We ran HSE06 on intermetallic Zr5Mo in C2/m ((001) in-plane biaxial strain of +1.2%) and found that its calculated energy band gap is 0.00 eV.
When the magnesium cadmium zinc sulfide MgCd2Zn2S5 in Imm2 is calculated with r2SCAN, the electron band mass is 0.21 m_0.
When AlGa4P2As3 in R3m ((0001) in-plane biaxial strain of +1.5%) is calculated with HSE06, the calculated direct band gap is 1.694 eV, the ΔE vs. the undeformed cell is 5.501 meV per atom and the direction-averaged in-plane stress σ_ip (positive for tension) is 2.615 GPa.
We ran r2SCAN+D3(BJ) on BiSeBr in P63mc (+2.25% biaxial strain in the (0001) plane) and found that its min. optical phonon freq. at Γ (imag. as negative) is 18.66 1/cm.
We ran HSE06 on molybdenum trioxide (MoO3) in P6_3 ((10-10) in-plane biaxial strain of +1.2%) and found that its calculated direct band gap is 3.881 eV. Experimentally, MoO3 (orthorhombic alpha-MoO3, Pnma) has a smallest direct gap of 3.2 eV (nanostructure, diffuse reflectance spectroscopy).
We ran PBEsol+DMFT on nickel gallium sulfide (NiGa2S4) in C2/m (-4.5% strain applied along the [010] axis) and found that its largest local d moment surviving at long times in the paramagnet is 1.751 μ_B and its highest instantaneous on-site magnetic moment of the d electrons is 1.833 μ_B.
When CdZn4Se5 in R3m is calculated with Stillinger-Weber (force field), the atomic volume is 23.7 Å³/atom.
When lithium thioantimonate (Li3SbS4) in P-43m ((001) in-plane biaxial strain of +1%) is calculated with PBEsol, the min. optical phonon freq. at Γ (imag. as negative) is 112.9 1/cm.